At the HSE12+SOC level, CaZn2GaAl (Imm2, No. 44) shows a density of states within about 0.2 eV of the Fermi level of 0.290 states/eV per atom.

At the r2SCAN level, Nb3Co (Pm-3n, No. 223) shows a density of states within about 0.2 eV of the Fermi level of 0.727 states/eV per atom.

At the optB88-vdW level, Mo2PtPd3 (Pmm2, No. 25) shows a density of states within about 0.2 eV of the Fermi level of 0.703 states/eV per atom.

At the HSE06 level, ScRhNiIn (F-43m, No. 216) shows a density of states within about 0.2 eV of the Fermi level of 0.585 states/eV per atom, a mean Fermi velocity of 5.258 10⁵ m/s, an elastic constant C11 of 120.7 GPa, an elastic constant C12 of 155.3 GPa and an elastic constant C44 of 74.54 GPa.

According to LDA, Si5C3 (R3m, No. 160) (+2% strain applied along the [0001] axis) has a density of states within about 0.2 eV of the Fermi level of 0.177 states/eV per atom.

At the HSE06 level, Ti3NbCN3 (P4mm, No. 99) shows a density of states within about 0.2 eV of the Fermi level of 0.302 states/eV per atom.

According to PBEsol, TiReSi (P-62m, No. 189) has a density of states within about 0.2 eV of the Fermi level of 0.261 states/eV per atom.

At the r2SCAN level, V2IrC (R3m, No. 160) (-0.5% strain applied along the [11-20] axis) shows a density of states within about 0.2 eV of the Fermi level of 0.501 states/eV per atom, a mean Fermi velocity of 3.222 10⁵ m/s, an energy relative to the unstrained cell of 0.361 meV/atom and a uniaxial stress, positive in tension of -2.209 GPa.

According to HSE12s, TiMo3N4 (P-3m1, No. 164) (remark: doubtful: the average over energy may be far from the value at the Fermi level itself, and can even change the other way) has a density of states within about 0.2 eV of the Fermi level of 0.314 states/eV per atom.

At the PBEsol level, VWGe2Si2 (P4mm) shows a density of states within about 0.2 eV of the Fermi level of 0.336 states/eV per atom, a shear modulus (Hill average) of 150.6 GPa, a Young's modulus (Hill average) of 355.2 GPa, an elastic constant C11 of 312.0 GPa, an elastic constant C12 of 143.0 GPa and an elastic constant C13 of 91.62 GPa.

At the PBEsol level, Zr3Au2Cd (P4/mmm, No. 123) shows a density of states within about 0.2 eV of the Fermi level of 0.918 states/eV per atom, a Drude plasma energy (mean over directions) of 6.014 eV, a Drude plasma energy (in the basal plane) of 6.601 eV, a Drude plasma energy (along c) of 4.623 eV, a resistivity times mean free path, ρλ (mean over directions) of 7.761 10⁻¹⁶ Ω m² and a resistivity times mean free path, ρλ (in the basal plane) of 6.406 10⁻¹⁶ Ω m².

At the TM level, Al2SbAs (P4/mmm, No. 123) (-1.2% strain applied along the [110] axis) shows a density of states within about 0.2 eV of the Fermi level of 0.500 states/eV per atom, an energy relative to the unstrained cell of 1.370 meV/atom and a uniaxial stress, positive in tension of -1.763 GPa.

According to WC, Sc3Zn2Ga (P-3m1, No. 164) has a density of states within about 0.2 eV of the Fermi level of 0.801 states/eV per atom.

According to HSEsol, CrNi3 (Pm-3m, No. 221) (fixed CrIr3 cell) (remark: doubtful: the cells may be in different spin or electronic states, so their differences needn't come from the stated change) has a density of states within about 0.2 eV of the Fermi level of 0.996 states/eV per atom, a spin polarisation near the Fermi level of -51.73 % and a largest spin moment on one atom of 3.652 μB.

At the PBEsol level, HgMn3SeTe3 (P3m1, No. 156) (remark: not the ground state) shows a density of states within about 0.2 eV of the Fermi level of 0.363 states/eV per atom, a spin polarisation near the Fermi level of -56.21 % and a largest spin moment on one atom of 4.434 μB.

According to SOGGA, ScTaMo4 (F-43m, No. 216) has a density of states within about 0.2 eV of the Fermi level of 0.491 states/eV per atom.

According to r2SCAN, L12 Ni3Ge (Pm-3m, No. 221) (+0.8% strain applied along the [111] axis) has a density of states within about 0.2 eV of the Fermi level of 0.586 states/eV per atom, a mean Fermi velocity of 1.512 10⁵ m/s, an energy relative to the unstrained cell of 0.666 meV/atom and a uniaxial stress, positive in tension of 2.377 GPa.

At the PBEsol level, Ca2PtPd (Fm-3m, No. 225) shows a density of states within about 0.2 eV of the Fermi level of 0.244 states/eV per atom, a shear modulus (Hill average) of 22.96 GPa, a Young's modulus (Hill average) of 62.34 GPa, an elastic constant C11 of 87.77 GPa, an elastic constant C12 of 65.67 GPa and an elastic constant C44 of 37.29 GPa.

At the r2SCAN level, D03 Fe3Ga shows a density of states within about 0.2 eV of the Fermi level of 0.960 states/eV per atom, a mean Fermi velocity of 2.465 10⁵ m/s, a spin polarisation near the Fermi level of -10.96 % and a largest spin moment on one atom of 2.676 μB. Measurements on it find an ordered moment of 2.5 μB (for Fe).

At the r2SCAN level, AgNiP (P-6m2, No. 187) shows a density of states within about 0.2 eV of the Fermi level of 0.662 states/eV per atom and a mean Fermi velocity of 4.577 10⁵ m/s.

According to HSE06, Ge5C3 (R3m, No. 160) (fixed Si5C3 cell) has a density of states within about 0.2 eV of the Fermi level of 0.160 states/eV per atom.

At the HSE06 level, MgNi2Al (P4/mmm, No. 123) (fixed MgPt2Al cell) shows a density of states within about 0.2 eV of the Fermi level of 0.425 states/eV per atom and a mean Fermi velocity of 5.534 10⁵ m/s.

According to PBEsol, NbRu2Al (Fm-3m, No. 225) (+1.5% strain applied along the [111] axis) has a density of states within about 0.2 eV of the Fermi level of 0.078 states/eV per atom, an energy relative to the unstrained cell of 2.935 meV/atom and a uniaxial stress, positive in tension of 4.379 GPa.

At the vdW-DF2 level, LaCu2Al (R-3m) shows a density of states within about 0.2 eV of the Fermi level of 0.817 states/eV per atom, a mean Fermi velocity of 3.687 10⁵ m/s, a shear modulus (Hill average) of 27.59 GPa, a Young's modulus (Hill average) of 72.95 GPa, an elastic constant C11 of 121.5 GPa and an elastic constant C12 of 46.60 GPa.

According to rSCAN, 2H-tantalum disulfide (P6_3/mmc, No. 194) (+3% (0001) biaxial strain) has a density of states within about 0.2 eV of the Fermi level of 0.867 states/eV per atom.

At the HSE06 level, α-cobalt (P6_3/mmc, No. 194) ([1-100] axis strained by +2%, remaining dimensions unchanged) (remark: doubtful: it relaxed to a cell whose proportions differ from the given one's by over 8%) shows a density of states within about 0.2 eV of the Fermi level of 0.582 states/eV per atom, a spin polarisation near the Fermi level of -63.20 %, a largest spin moment on one atom of 2.240 μB, an energy relative to the unstrained cell of -9.687 meV/atom and a uniaxial stress, positive in tension of 3.837 GPa. When unstrained Co (P63/mmc) is measured, the ordered moment is 1.72 μB (for Co, 0 K, neutron diffraction).

According to AM05, GaSbNP (P3m1, No. 156) has a density of states within about 0.2 eV of the Fermi level of 0.350 states/eV per atom.

According to r2SCAN, L21 MnCo2Sn has a density of states within about 0.2 eV of the Fermi level of 0.434 states/eV per atom, a mean Fermi velocity of 4.862 10⁵ m/s, a spin polarisation near the Fermi level of 17.66 % and a largest spin moment on one atom of 3.465 μB. In the lab, MnCo2Sn (Fm-3m) shows an ordered moment of 4 μB (L2_1, for Mn).

At the WC level, Sc2ZrGaO (P4/mmm, No. 123) shows a density of states within about 0.2 eV of the Fermi level of 0.687 states/eV per atom.

At the r2SCAN+SOC level, HfNb3P2 (I4mm, No. 107) shows a density of states within about 0.2 eV of the Fermi level of 0.551 states/eV per atom.

At the SOGGA level, tantalum diselenide (TaSe2) (R-3m, No. 166) (strained +3.38% in shear between [1-100] and [11-20]) shows a density of states within about 0.2 eV of the Fermi level of 0.556 states/eV per atom and a mean Fermi velocity of 4.927 10⁵ m/s.

At the HSE06 level, CaSn2Sb (P4/mmm, No. 123) ((001)-plane biaxial strain: -4.5%, cell clamped out of plane) shows a density of states within about 0.2 eV of the Fermi level of 0.421 states/eV per atom and a mean in-plane stress, positive in tension of -6.893 GPa.